DFT results

fluorite-type CoSi₂, -3% uniaxial strain along [111]; rVV10; volume: 12.9 Å³/atom [measured: unstrained CoSi2 (Fm-3m): volume 12.87 Å³/atom (diffraction)]